Computed values

Ti$_3$InN$_4$ [Pm-3m, no. 221]
functional: PBE
atomic volume: 10.6 Å^3/atom

potassium lutetium tetrafluoride [R-3m, no. 166]
functional: PET-MAD-S 1.6 (machine-learned potential)
remark: without LO-TO splitting
highest-frequency Γ mode without LO–TO splitting: 464 cm⁻¹

PtCu6 [R-3m]
functional: EAM (force field)
atomic volume: 12.1 Å^3/atom

Pb$_3$CoIrO$_6$ [R-3c, no. 167]
functional: r²SCAN
largest on-site spin moment: 2.630 Bohr magnetons

Ni2OSBr2 [Pmm2], at 1.5 GPa
functional: LDA
atomic volume: 16.7 Å^3/atom

RuCo [Pm-3m]
functional: PBEsol
DOS within ~0.2 eV of E$_F$: 1.676 states/eV per atom
⟨v$_F$⟩: 3.194 10⁵ m/s
spin polarisation of the electronic states near the Fermi level: -51.72 %
largest on-site spin moment: 1.329 Bohr magnetons
total-energy difference E − E_Pm: 184.5 meV/atom

AuBe5-type ZrNi5 [F-43m]
functional: WC
computed band gap: 0.00 eV
observed: band gap = 0 eV (AuBe5 type, a metal, no gap)

rock-salt titanium carbide [Fm-3m, no. 225], 12 GPa
functional: PBEsol
remark: without LO-TO splitting
highest-frequency Γ mode without LO–TO splitting: 581 cm⁻¹

Sc$_2$InAl$_3$Mg$_3$O$_{12}$ [Cm, no. 8], biaxially strained by +0.5% in the (001) plane
functional: PET-OMat-S (machine-learned potential)
atomic volume: 11.3 Å^3/atom

aluminum selenide [R-3c, no. 167]
functional: LDA
electron effective mass: 0.10 m0

cubic perovskite potassium manganese fluoride [Pm-3m, no. 221]
functional: PBEsol
lattice constant a: 4.182 angstrom
density: 3.428 g/cm^3
mean NN distance: 2.264 angstrom
shortest center-to-vertex distance in the K coordination polyhedron: 2.957 angstrom
longest K–neighbour distance in the first coordination sphere: 2.957 angstrom
observed: a = 4.187 Å (240 K, diffraction), density = 3.38 g/cm³ (perovskite, X-ray density)

K$_2$TaNbO$_6$ [Fm-3m, no. 225]
functional: r²SCAN
formation enthalpy: -2.85 eV per atom